First-principles data

Compound & Symmetry & Case & observed & Method & Remark & Result \\
\hline
Cu3Au-type Pb$_{3}$Na & - & - & - & SCAN & doubtful & mean density of states in a window of roughly ±0.2 eV centred on E$_{F}$ 0.476 states/eV per atom; average Fermi velocity 6.408 10⁵ m/s \\
MnTiSr$_{2}$O$_{6}$ & Fm-3m & (001)-plane biaxial strain: +2.4%, cell clamped out of plane & - & MACE-MPA-0 (machine-learned potential) & - & energy difference ΔE with respect to the unstrained lattice 13.50 meV atom⁻¹; mean in-plane stress σ$_{∥}$ (positive = tensile) 7.192 GPa \\
GaIn$_{3}$Te$_{2}$Se$_{2}$ & F222 & (010) in-plane biaxial strain of +1.5% & - & MACE-MPA-0 (machine-learned potential) & - & volume 31 A^3/atom \\
rock-salt lanthanum monosulfide & Fm-3m & - & bulk modulus 89 GPa (powder, synchrotron X-ray diffraction in a diamond anvil cell) & WC & - & bulk modulus B 91 GPa \\
BiSbTe$_{4}$ & P-6m2 & - & - & PBE+D3(BJ) & - & volume 31 A^3/atom \\
ScVBr6 & P-31m & - & - & PBE+D3(BJ) & - & volumetric mass density 4.096 g/cm3; mean nearest-neighbour distance 2.553 Å; a-axis lattice constant 6.535 Å; unit-cell parameter c 6.307 Å; ⟨d⟩ from the Br site to its 2 NNs 2.590 Å \\
cubic CsPbBr3 & Pm-3m & +2.25% shear strain between [001] and [110] & - & PET-OMat-S (machine-learned potential) & - & energy difference ΔE with respect to the unstrained lattice 0.280 meV atom⁻¹; shear stress 0.089 GPa \\
NbTiPb$_{2}$Se$_{6}$ & P-3m1 & - & - & GGA-PBE & without LO-TO splitting & top zone-centre optical mode 287 cm-1 \\
vanadium monoxide (VO) & R-3m & - & - & PBE+U & - & calculated band gap 1.9 eV \\
SnGe$_{2}$Se$_{3}$ & Cm & - & - & HSEsol & - & calculated direct gap E$_{g}$,dir 0.406 eV \\
B2 MgLa & - & - & - & r²SCAN & - & mean density of states in a window of roughly ±0.2 eV centred on E$_{F}$ 1.016 states/eV per atom; average Fermi velocity 3.471 10⁵ m/s \\
NbTa$_{2}$C$_{3}$ & I4/mmm & applied [100]–[001] shear of +1.5% & - & PET-OMAD-S (machine-learned potential) & - & energy difference ΔE with respect to the unstrained lattice 0.829 meV atom⁻¹; shear stress 1.630 GPa \\
TlCr$_{2}$O$_{5}$ & Pmn2$_{1}$ & - & - & PBE+U & - & formation enthalpy -1.7 eV/atom \\
CoPtPdAg & Pmmm & - & - & PET-OMat-S (machine-learned potential) & - & modulus of rigidity (Hill average) 54.91 GPa; VRH Young's modulus 146.4 GPa; VRH Poisson's ratio 0.334; longitudinal acoustic velocity (polycrystalline average) 4.125 km s⁻¹; S-wave velocity of the polycrystalline material 2.062 km s⁻¹; θ$_{D}$ from elastic constants 278.9 K \\
lanthanum niobate (LaNbO$_{4}$) & P-4m2 & - & LaNbO4 (monoclinic fergusonite, C2/c): band gap 4.35 eV (powder, UV-vis diffuse reflectance) & B3LYP & - & calculated direct gap E$_{g}$,dir 3.791 eV \\
SnAuCdLi & F-43m & fixed LiMgAuSn cell & - & LDA & - & calculated band gap 0.0 eV \\
Sn$_{6}$Cu$_{5}$Au & C2/m & (010) in-plane biaxial strain of +1.5% & - & GGA-PBE & - & d$_{max}$ from Cu to its first coordination shell 2.832 Å; strain component in the direction normal to (010) -1.639 % \\
MnBePCl & Cm & - & - & LDA & - & maximum local spin moment 4.060 μB \\
ZnMgO$_{2}$ & P3m1 & under uniaxial strain of +1.6% in the [0001] direction & - & GGA-PBE & - & volume 12 A^3/atom \\
Pd2GeSi & P21/m & - & - & GGA-PBEsol & - & volume 16 A^3/atom \\
zirconia (ZrO$_{2}$) & P4$_{2}$/nmc & (001) in-plane biaxial strain of +1.5% & unstrained ZrO2 (tetragonal, P42/nmc): band gap 5.8 eV & mBJ & - & calculated band gap 4.7 eV \\
NbRuSr$_{2}$O$_{6}$ & P4/mmm & - & - & GGA-PBEsol & - & formation enthalpy -2.5 eV/atom \\
BaSrHfTiO6 & Pmmm & -0.75% uniaxial strain along [001] & - & GGA-PBEsol & - & hole conductivity effective mass (directional harmonic mean) 1.242 m_e; energy difference ΔE with respect to the unstrained lattice 0.633 meV atom⁻¹; uniaxial stress (+ tensile, − compressive) -2.072 GPa \\
PtVSi & F-43m & - & - & GGA-PBE & - & mean density of states in a window of roughly ±0.2 eV centred on E$_{F}$ 0.810 states/eV per atom; average Fermi velocity 1.487 10⁵ m/s; near-E$_{F}$ spin polarization 99.07 %; maximum local spin moment 1.006 μB \\
TiHfSO & P3m1 & - & - & SevenNet-0 (machine-learned potential) & - & lowest zone-center optical phonon frequency (negative if imaginary) 116.5 cm-1 \\
TiHfCN & P4/mmm & -1% biaxial strain in the (001) plane & - & GGA-PBEsol & - & volume 11 A^3/atom \\
Zr$_{3}$Hf$_{2}$S$_{7}$Se$_{3}$ & P3m1 & (0001) in-plane biaxial strain of +1.5% & - & rev-vdW-DF2 & - & electron effective mass 0.76 m_e \\
RuTiHfN$_{3}$ & P3m1 & - & - & RPBE & - & mean density of states in a window of roughly ±0.2 eV centred on E$_{F}$ 0.482 states/eV per atom \\
NiFe$_{2}$P$_{2}$O$_{8}$ & P2$_{1}$/c & - & - & PBE+U & - & volume 12 A^3/atom \\
AlIn$_{2}$P$_{2}$Sb & Imm2 & under uniaxial strain of +2% in the [001] direction & - & SCAN & - & volume 27 A^3/atom \\
Cs$_{2}$Ge$_{2}$Cl$_{3}$Br$_{3}$ & Cm & - & - & SevenNet-0 (machine-learned potential) & - & volume 38 A^3/atom \\
ScGeSe$_{2}$I & I-4m2 & - & - & MACE-MPA-0 (machine-learned potential) & - & volume 31 A^3/atom \\